First-principles data

CaCuVO4F (space group C2/c) by HSE => calculated minimum direct band gap 4.04 eV
KCdP (space group P63/mmc) by HSE => calculated minimum direct band gap 1.04 eV, calculated electronic band gap E_g with SOC included 1.02 eV
Mg3WN4 (space group P2/c) by HSE => calculated minimum direct band gap 2.57 eV, calculated electronic band gap E_g with SOC included 2.49 eV, ρ 6.43 g/cm3, energy relative to competing phases 87 meV per atom
Tl3SbS3 (space group R3m) by HSE => calculated minimum direct band gap 1.11 eV
Y6PtCl10 (space group P-1) by HSE => calculated minimum direct band gap 1.25 eV, calculated electronic band gap E_g with SOC included 1.06 eV
Al3O3(BO3) (space group Pm) by HSE => calculated minimum direct band gap 6.28 eV
alpha-Na3PO4 (space group P-421c) by HSE => calculated minimum direct band gap 6.18 eV
AuGaO2 (space group R-3m) by HSE => calculated minimum direct band gap 2.95 eV, calculated electronic band gap E_g with SOC included 0.98 eV, ρ 10.30 g/cm3, energy relative to competing phases 31 meV per atom
Ag3Cu3P2S8 (space group P1) by HSE => calculated minimum direct band gap 2.52 eV, calculated electronic band gap E_g with SOC included 2.39 eV, ρ 4.41 g/cm3, energy relative to competing phases 6 meV per atom [experiment: Ag1.5Cu1.5PS4 (alloy, Pmn21): band gap 2.37 eV (diffuse reflectance)]
BaIn2Te4 (space group Cccm) by HSE => calculated minimum direct band gap 1.84 eV, calculated electronic band gap E_g with SOC included 1.40 eV
In2GaTe3 (space group P-3m1) by HSE => calculated minimum direct band gap 0.85 eV, calculated electronic band gap E_g with SOC included 0.74 eV
Ge2O3 (space group R-3c) by HSE => calculated minimum direct band gap 3.59 eV, calculated electronic band gap E_g with SOC included 3.59 eV
Ta2O5 (space group P6/mmm) by r²SCAN => calculated minimum direct band gap 3.48 eV [experiment: Ta2O5 (Amm2): band gap 4.0 eV (powder, diffuse reflectance)]
Mg2InPSe2 (space group P6_3mc) by HSE => calculated minimum direct band gap 2.47 eV
LaAgO2 (space group R-3m) by HSE => calculated minimum direct band gap 4.29 eV, ρ 5.96 g/cm3, energy relative to competing phases -23 meV per atom
Cd2SbBr2 (space group P21/c) by r²SCAN => calculated minimum direct band gap 1.27 eV, calculated electronic band gap E_g with SOC included 1.19 eV